Task: estimate the DFT (PBE) result for α-CsCl [Pm-3m] (+0.75% biaxial strain in the (111) plane).
Answer: static k value 10.5
Experiment gives unstrained CsCl (Pm-3m) a static permittivity of 7.2 (infrared reflectivity oscillator fit).

Task: estimate the rigid-ion Morse (force field) result for orthorhombic Ba2SiO4 [Pnma].
Answer: average volume per atom 16.5 Å³/atom
When it is measured, the volume is 15.84 Å³/atom (diffraction).